Computed values

We ran r²SCAN on body-centered cubic lead (+0.5% uniaxial strain along [001]) and found that its atomic volume is 31.0 Å³/atom. As measured, unstrained Pb (Fm-3m) has a volume of 30.33 Å³/atom (diffraction).
When CaAu<sub>4</sub>Sn (F-43m) is calculated with r²SCAN, the atomic volume is 20.7 Å³/atom.
When MgCd<sub>3</sub>Nb<sub>4</sub>Bi<sub>4</sub> (Amm2) is calculated with r²SCAN, the atomic volume is 23.1 Å³/atom.
We ran MACE-MPA-0 (machine-learned potential) on Rb<sub>3</sub>CrTe<sub>4</sub> (I-43m) (-1.5% biaxial strain in the (001) plane) and found that its atomic volume is 43.0 Å³/atom.
When SrAuSi2 (Cmcm) is calculated with r²SCAN, the atomic volume is 21.1 Å³/atom.
When AuScTe<sub>2</sub> (I-42d) is calculated with GGA-PBEsol, the atomic volume is 32.1 Å³/atom.
We ran SevenNet-l3i5 (machine-learned potential) on anti-CdCl2-type diyttrium carbide (-1.5% biaxial strain in the (10-10) plane) and found that its atomic volume is 22.6 Å³/atom. As measured, unstrained Y2C (R-3m) has a volume of 22.71 Å³/atom (diffraction).
We ran MACE-MPA-0 (machine-learned potential) on InCuFe<sub>2</sub>S<sub>4</sub> (I-42m) and found that its atomic volume is 20.2 Å³/atom.
When CoCr2Se4 (C2/m) (+1.5% biaxial strain in the (001) plane) is calculated with MACE-MPA-0 (machine-learned potential), the atomic volume is 18.8 Å³/atom.
When Mg<sub>2</sub>Ti<sub>2</sub>Ir<sub>2</sub>InAl (P-4m2) (+0.5% biaxial strain in the (001) plane) is calculated with r²SCAN, the atomic volume is 15.8 Å³/atom.
When Mn<sub>2</sub>FeCo (Amm2) (+1% biaxial strain in the (001) plane) is calculated with GGA-PBEsol, the atomic volume is 10.2 Å³/atom.
When Ti<sub>2</sub>NbMo<sub>3</sub> (R-3m) is calculated with r2SCAN+rVV10, the atomic volume is 17.1 Å³/atom.
When W<sub>2</sub>CoRh (P1) (P1 order with 67% unlike pairs) is calculated with GGA-PBEsol, the atomic volume is 13.6 Å³/atom.
We ran HISS on neptunium triiodide (NpI<sub>3</sub>) (P6<sub>3</sub>/m) (remark: not the ground state) and found that its atomic volume is 38.7 Å³/atom.
When CdHgS<sub>2</sub> (Pna2<sub>1</sub>) (-1.5% biaxial strain in the (001) plane) is calculated with Stillinger-Weber (force field), the atomic volume is 24.5 Å³/atom.
We ran LDA on Ca<sub>2</sub>AsI (P3m1) and found that its atomic volume is 32.1 Å³/atom. Experimentally, Ca2AsI (R-3m) has a volume of 31.10 Å³/atom (diffraction).